Computed values

When CoAuSr2Si2 (P-4m2, #115) is calculated with HSE06 (remark: not the ground state), the calculated Eg is 0.0 eV.
We ran HSE06 on Ge3P4 (Fd-3m, #227) and found that its calculated Eg is 0.0 eV.
We ran M05-2X on Bi3Ni2Fe2Zr4Sb (C2, #5) and found that its calculated Eg is 2.9 eV.
We ran GFN1-xTB (tight binding) on wurtzite carborundum (-1.5% uniaxial deformation along [0001]) and found that its calculated Eg is 2.8 eV. In the lab, unstrained SiC (2H, P63mc) shows a band gap of 3.3 eV (indirect).
When HgCaBr2 (R-3m, #166) is calculated with r²SCAN, the calculated Eg is 3.7 eV.
We ran TM on CdCu2SiSSe3 (Cm, #8) (-1.6% uniaxial deformation along [100]) and found that its calculated Eg is 0.8 eV.
When yttrium oxide fluoride (YOF) (F-43m, #216) (keeping the LaOF lattice) is calculated with r²SCAN, the calculated Eg is 5.3 eV. As measured, unstrained YOF (R-3m) has a band gap of 7.2 eV (powder).
We ran HSE06 on lanthanum orthotantalate (LaTaO4) (I4_1/a, #88) and found that its calculated Eg is 6.4 eV.